DFT results

In2Mn2Ga2O9 [Pbam] was studied in PBE+U, where its average volume per atom equals 12 Å^3/atom.
When NbAs (I41md) is measured, the volume is 17.39 Å³/atom (diffraction). Within WC, niobium arsenide (NbAs) [I4<sub>1</sub>md] is found to have an average volume per atom of 17 Å^3/atom.
Within MACE-MPA-0 (machine-learned potential), Ni<sub>6</sub>Pt<sub>5</sub>Mn [P4/mmm] is found to have an average volume per atom of 13 Å^3/atom.
CdI2-type hafnium ditelluride was studied in LDA, where its average volume per atom equals 28 Å^3/atom.
Within MACE-MPA-0 (machine-learned potential), NbTaNa<sub>2</sub>O<sub>6</sub> [R3] is found to have an average volume per atom of 12 Å^3/atom.
SrCaCo2O4 [I4/mmm] (-0.75% biaxial strain in the (110) plane) was studied in PBE, where its average volume per atom equals 12 Å^3/atom.
Within PET-OMat-S (machine-learned potential), TiSnPb<sub>2</sub>O<sub>6</sub> [P4mm] (at 12 GPa) is found to have an average volume per atom of 13 Å^3/atom.
Measurements on CuO (C2/c) find a volume of 10.13 Å³/atom (diffraction). Within LDA, cupric oxide (CuO) [P4<sub>2</sub>/mmc] is found to have an average volume per atom of 10 Å^3/atom.
WTiB<sub>3</sub> [Cmcm] was studied in SevenNet-0 (machine-learned potential), where its average volume per atom equals 10 Å^3/atom.
Within SevenNet-l3i5 (machine-learned potential), ordered Mg<sub>0.5</sub>Zn<sub>0.5</sub>O [Cm] is found to have an average volume per atom of 12 Å^3/atom.
Ta<sub>2</sub>Ba<sub>2</sub>O<sub>7</sub> [Imma] was studied in PET-MAD-S 1.6 (machine-learned potential), where its average volume per atom equals 15 Å^3/atom.
Within LDA, ReMoTe<sub>4</sub> [P-6m2] (at 2 GPa) is found to have an average volume per atom of 23 Å^3/atom.
Within PBEsol, SnZrSe<sub>4</sub> [Cmmm] (at 6 GPa) is found to have an average volume per atom of 25 Å^3/atom.
CoTi [Pm-3m] (at 4 GPa) was studied in EAM (force field), where its average volume per atom equals 14 Å^3/atom.
When unstrained HfO2 (P21/c) is measured, the volume is 11.53 Å³/atom (diffraction). Within PBEsol, anatase hafnium oxide [I4<sub>1</sub>/amd] (+1% biaxial strain in the (001) plane) is found to have an average volume per atom of 14 Å^3/atom.
Na<sub>3</sub>AsSe<sub>4</sub> [P-42<sub>1</sub>c] (+1.5% biaxial strain in the (001) plane) was studied in PET-OMat-S (machine-learned potential), where its average volume per atom equals 26 Å^3/atom.
lithium aluminum disulfide (LiAlS<sub>2</sub>) [P3m1] was studied in PBE, where its average volume per atom equals 21 Å^3/atom.
Measurements on Li2PdO2 (Immm) find a volume of 10.41 Å³/atom (diffraction). Within PBEsol, Li2PdO2 [Immm] is found to have an average volume per atom of 10 Å^3/atom.
BiSrSbO<sub>6</sub> [P312] was studied in PET-OMat-S (machine-learned potential), where its average volume per atom equals 16 Å^3/atom.
Experimentally, VC (Fm-3m) has a volume of 9.14 Å³/atom (diffraction). vanadium carbide (VC) [P6<sub>3</sub>/mmc] (started as wurtzite) was studied in LDA, where its average volume per atom equals 10 Å^3/atom.
In the lab, VS (P63/mmc) shows a volume of 14.21 Å³/atom (diffraction). NiAs-type vanadium monosulfide [P6<sub>3</sub>/mmc] was studied in PBEsol, where its average volume per atom equals 13 Å^3/atom.
Experiment gives AuTe2Cl (Cmcm) at ambient pressure a volume of 26.16 Å³/atom (diffraction). AuTe2Cl [No. 63] (under 1.5 GPa) was studied in PBE, where its average volume per atom equals 27 Å^3/atom.
In experiments on SiO2 (P41212), the volume is 14.35 Å³/atom (diffraction). low cristobalite (silica) was studied in LDA, where its average volume per atom equals 12 Å^3/atom.
Experimentally, unstrained BaTiO3 (R3m) has a volume of 12.84 Å³/atom (diffraction). rhombohedral BaTiO3 [R3m] (-2% uniaxial strain along [0001]) was studied in rigid-ion Morse (force field) (remark: doubtful), where its average volume per atom equals 13 Å^3/atom.
GeC<sub>5</sub> [P3m1] (+1.2% biaxial strain in the (0001) plane) was studied in LDA, where its average volume per atom equals 8 Å^3/atom.
Experiment gives unstrained FePt (P4/mmm) a volume of 13.80 Å³/atom (diffraction). L10 iron platinum (+1% biaxial strain in the (001) plane) was studied in SCAN, where its average volume per atom equals 14 Å^3/atom.
Measurements on CdS (P63mc) find a volume of 25.12 Å³/atom (diffraction). wurtzite cadmium sulfide [P6<sub>3</sub>mc] was studied in PBE, where its average volume per atom equals 27 Å^3/atom.
CSi<sub>3</sub> [P3m1] was studied in PBE, where its average volume per atom equals 15 Å^3/atom.
InB<sub>3</sub>P<sub>4</sub> [P-43m] was studied in PBEsol, where its average volume per atom equals 15 Å^3/atom.
In experiments on unstrained Ag3VO4 (C2/c), the volume is 14.55 Å³/atom (153 K, diffraction). silver orthovanadate (Ag<sub>3</sub>VO<sub>4</sub>) [C2/c] (+1.5% biaxial strain in the (001) plane) was studied in r2SCAN, where its average volume per atom equals 15 Å^3/atom.
Experiment gives GaN (P63mc) a volume of 11.52 Å³/atom (diffraction). Within vdW-DF2, rock-salt gallium nitride [Fm-3m] is found to have an average volume per atom of 11 Å^3/atom.
ordered Hg<sub>0.5</sub>Zn<sub>0.5</sub>S [P3m1] (-1.6% biaxial strain in the (0001) plane) was studied in PET-OMAD-S+D3(BJ) (machine-learned potential), where its average volume per atom equals 21 Å^3/atom.